antimony triselenide [Pnma], 2D slab, 2-layer slab by HSE06 -> calculated Eg (direct) 1.355 eV [expt.: bulk Sb2Se3 (orthorhombic, Pnma): smallest direct gap 1.17 eV (298 K)]
sodium yttrium sulfide (11-20) [R-3m], 7.9-Å-thick slab by PBEsol -> calculated Eg (direct) 2.390 eV
AlBNP [P3m1], (11-20) surface, 11.1 Å film by HSE06@PBE -> calculated Eg (direct) 2.320 eV
Y3C2Br [P-3m1] by HSE06 -> calculated Eg (direct) 0.814 eV
GaAl4PAs4 [R3m] by PBEsol0 -> calculated Eg (direct) 2.668 eV
InGaAl2Sb4 [Cm], (010) surface, 8.8 Å film by r²SCAN -> calculated Eg (direct) 1.266 eV
SnSSe (110) [Imma], 5.3-Å-thick slab by PBEsol -> calculated Eg (direct) 1.105 eV
ordered In0.75Al0.25P (11-20) [P3m1], 8.1-Å-thick slab by PBEsol -> calculated Eg (direct) 1.736 eV [expt.: In0.75Al0.25P (alloy, P63mc): band gap 2.05 eV (nanostructure, 300 K, cathodoluminescence)]
vacancy-ordered double perovskite cesium hexachloroplumbate(IV) by HSE06@PBE -> calculated Eg (direct) 2.517 eV
Al2NP (11-20) [P3m1], 5.2-Å-thick slab by LAK -> calculated Eg (direct) 2.208 eV
zirconium germanate (100) [I-4m2], 5.8-Å-thick slab by HSE06@PBE -> calculated Eg (direct) 4.290 eV
wurtzite indium arsenide (10-10) [P63mc], 7.4-Å-thick slab by HSE06+D3(BJ) -> calculated Eg (direct) 1.459 eV [expt.: InAs (wurtzite, P63mc): band gap 0.44 eV (nanostructure, 300 K, polarized photocurrent spectroscopy)]
ScInO3 [R3c] by HSE03 -> calculated Eg (direct) 4.200 eV
lithium indium telluride [P3m1] by PBE+D3(BJ) (remark: doubtful: the gap is so narrow that the bands may be crossed or inverted) -> calculated Eg (direct) 0.039 eV [expt.: LiInTe2 (tetragonal, I-42d): band gap 1.5 eV (direct)]
Al2PSb [R3m] by HSE06 -> calculated Eg (direct) 1.112 eV
wurtzite magnesium telluride (10-10), 16.0-Å-thick slab by WC -> calculated Eg (direct) 2.306 eV [expt.: bulk MgTe (β, wurtzite, P63mc): band gap 3.49 eV (direct)]
InGaSeTe [R3m], 2D slab, 1 layer thick by HSE06@PBE -> calculated Eg (direct) 1.030 eV
ordered Mg0.5Zn0.5Se, film, in (11-20) orientation,, ~8 Å thick, outermost Se replaced by O by PBE -> calculated Eg (direct) 2.257 eV
TiSnS4 (110) [Imma], 10.2-Å-thick slab by r²SCAN -> calculated Eg (direct) 1.092 eV
InAlO3 (010) [Cc], 9.2-Å-thick slab by HSE06@PBE -> calculated Eg (direct) 3.688 eV
ordered Ga0.5Al0.5Sb (010) [Pmc21], 15.0-Å-thick slab by PBEsol -> calculated Eg (direct) 0.660 eV
AgCuAs2S2 [Pmn21], (100) surface, 5.8 Å film by PBE+D3 -> calculated Eg (direct) 1.069 eV
baddeleyite-type NbNO (001) [P21/c], 5.1-Å-thick slab by PBE0@PBE -> calculated Eg (direct) 3.761 eV [expt.: NbNO (P21/c): band gap 2.1 eV (film)]
2H-tin disulfide, 2D slab, 2-layer slab by PBE0@PBE -> calculated Eg (direct) 3.244 eV [expt.: bulk SnS2 (CdI2 type, P-3m1): smallest direct gap 2.88 eV (single crystal, forbidden direct transitions, optical absorption)]
Ge2Sb2Se5 [P-3m1], 2D slab, 1 layer thick by HSE06@PBE -> calculated Eg (direct) 0.926 eV
ordered Sc0.75In0.25N [I4/mmm] by HSE03 -> calculated Eg (direct) 1.587 eV
InGaAlN3 [Cm] by r²SCAN+rVV10 -> calculated Eg (direct) 1.728 eV
Si3GeSn2 (100) [Imm2], film thickness: 6.1 Å, termination: H by r²SCAN -> calculated Eg (direct) 1.044 eV
rock-salt thallium(I) bromide (110), 9.3-Å-thick slab by HSE06@PBE -> calculated Eg (direct) 3.448 eV [expt.: bulk TlBr (CsCl structure, Pm-3m): smallest direct gap 3.02 eV (4.2 K, X6+ to X6-)]
MgCdZn2S4 (010) [Cm], 7.8-Å-thick slab by HSE06 -> calculated Eg (direct) 3.642 eV
Sb2OTe2 [C2/m], 2D slab, 1 layer thick by HSE06 -> calculated Eg (direct) 1.498 eV
CsRbPt3S4 (110) [Fmm2], 5.5-Å-thick slab by HSE06@PBE (remark: doubtful: the step to a band edge, which was taken from another method's bands, may not hold here) -> calculated Eg (direct) 1.226 eV